[HSE06] ZrNbO4F (Pmma): volume = 13.0 Å³ per atom
[r²SCAN] Sr2Sc2Ge2O (I4/mmm): formation energy = -1.59 eV per atom
[r²SCAN] La3Au3Bi4 (I-43d), (100) surface: surface energy = 0.88 J/m²
[r²SCAN] Al4CON2 (Pmn2_1): density = 3.17 g/cm³, energy above competing phases = 48 meV/atom, cohesive energy = 5.83 eV/atom
[G0W0@r2SCAN] Ca3Al (Pnma): lifetime of electrons at 2 eV by G0W0 = 3.3 fs, inelastic mean free path of electrons at 2 eV by G0W0 = 0.6 nm, inelastic mean free path of electrons at 5 eV by G0W0 = 0.1 nm, lifetime of holes at 2 eV by G0W0 = 1.9 fs, inelastic mean free path of holes at 2 eV by G0W0 = 0.6 nm
[r2SCAN+DMFT at 600 K with J = 1.3 eV and a fixed double counting, paramagnetic, with an assumed rate for phonons] FeCo4 (I4/m), j: 1.3, double counting: fixed, bands: r2scan, kelvin: 600: paramagnet's resistivity at 600 K by DMFT = 81 μΩ cm, paramagnet's Seebeck coefficient at 600 K by DMFT = 5.3 μV/K
[r2SCAN+rVV10] ZrNi3Ge2 (C2/m): formation energy = -0.56 eV per atom
[PBEsol] LiZn2GaS4 (I-42m), temperature: 300: lattice thermal conductivity along c at 300 K by the Boltzmann equation in PBEsol = 16.31 W/(m K)
[r2SCAN+rVV10] CdIn2GeP4 (I-42m): shear modulus = 36 GPa, Young's modulus = 93 GPa
[r²SCAN] Li2Cd5O5 (C2/m): bulk modulus = 91 GPa
[HSE06] SrTa2O6 (Pnma): formation energy = -3.13 eV per atom
[r2SCAN+rVV10] (0001) Sr3Pd2 surface (R-3): work function = 2.49 eV
[r2SCAN, of the electrons alone, at long wavelengths] gamma-CaSO4 (P6_222): birefringence = 0.066, refractive index = 1.529; vs experiment: refractive index = 1.505 (soluble anhydrite); CaSO4 (anhydrite, Cmcm): size of the birefringence = 0.043 (single crystal, at 589 nm)
[r²SCAN] Sm2Mn2O7 (Fd-3m) (remark: 4f levels left out): computed band gap = 1.56 eV
[r²SCAN] (110) PdGa2 surface (Fm-3m): surface energy = 1.06 J/m²
[r²SCAN] Li4Sn3V5O16 (P1): density = 4.94 g/cm³, energy above competing phases = 87 meV/atom, cohesive energy = 5.31 eV/atom
[r²SCAN] Sr2CrNbO6 (Fm-3m): volume = 12.2 Å³ per atom
[r²SCAN] Ba3As2P (P-62m): shear modulus = 19 GPa, Young's modulus = 48 GPa
[r²SCAN] Ca4PdO6 (R-3c): computed least direct gap = 2.25 eV
[PBEsol] CrSi2-type TaGe2, compare: mixture: volume in PBEsol = 15.81 Å³ per atom, formation energy in PBEsol = -0.322 eV per atom; vs experiment: volume = 15.79 Å³/atom (diffraction)
[Boltzmann equation in PBEsol] CdRh2O4 (Fd-3m), temperature: 300: mean lattice thermal conductivity at 300 K by the Boltzmann equation in PBEsol = 22.04 W/(m K), lattice thermal conductivity in its worst direction at 300 K by the Boltzmann equation in PBEsol = 22.04 W/(m K), ratio of the best direction's lattice thermal conductivity to the worst's at 300 K by the Boltzmann equation in PBEsol = 1.00, mean width of the phonons, as a share of their frequency, at 300 K by the Boltzmann equation in PBEsol = 0.51 %, share of the lattice thermal conductivity that is tunnelling between modes at 300 K by the Boltzmann equation in PBEsol = 1.78 %
[DD-r2SCANH with spin-orbit coupling] YScSe3 (Pnma): excess of the least direct gap over the band gap by DD-r2SCANH = 0.17 eV
[HSE06] Ba3Mn2O8 (R-3m): computed least direct gap = 3.55 eV, computed band gap with spin-orbit coupling = 3.50 eV
[r2SCAN+rVV10] NaTl (Cmcm): volume = 28.5 Å³ per atom; vs experiment: NaTl (Fd-3m): volume = 25.97 Å³/atom (diffraction)